Simulation summary

r2SCAN meta-GGA gives CaNiO2 (R-3m) a calculated band gap of 2.94 eV.

HSE06 hybrid DFT gives LiSc3As2TeS (P21/m) a calculated band gap of 0.00 eV.

r2SCAN+rVV10 gives DyTa3Se6 (P6322) (remark: 4f levels left out) a calculated band gap of 0.51 eV.

r2SCANh predicts that RbMn4O8 (Cm) has a calculated band gap of 1.67 eV.

HSE06 hybrid DFT predicts that chalcopyrite CuFeS2 has a calculated band gap of 1.58 eV. In the lab, it shows a band gap of 0.53 eV (chalcopyrite, 298 K).

r2SCAN+rVV10 predicts that Na4SnGeBr2Cl6 (P1) has a calculated band gap of 2.91 eV.

r2SCAN meta-GGA gives AgGe2P3 (Cmc21) a calculated band gap of 0.52 eV.

HSE06 hybrid DFT gives TmCuMgS3 (R3m) (remark: 4f levels left out) a calculated band gap of 2.48 eV.

DD-r2SCANH gives BP (R3m) a calculated band gap of 2.04 eV. As measured, BP (F-43m) has a band gap of 2.0 eV (300 K).

r2SCAN+U predicts that FeAu2AlO4 (C2/m) has a calculated band gap of 0.54 eV.

r2SCAN meta-GGA gives WFeSn (F-43m) a calculated band gap of 0.40 eV.

r2SCAN meta-GGA predicts that CaScGe (Pnma) has a calculated band gap of 0.00 eV.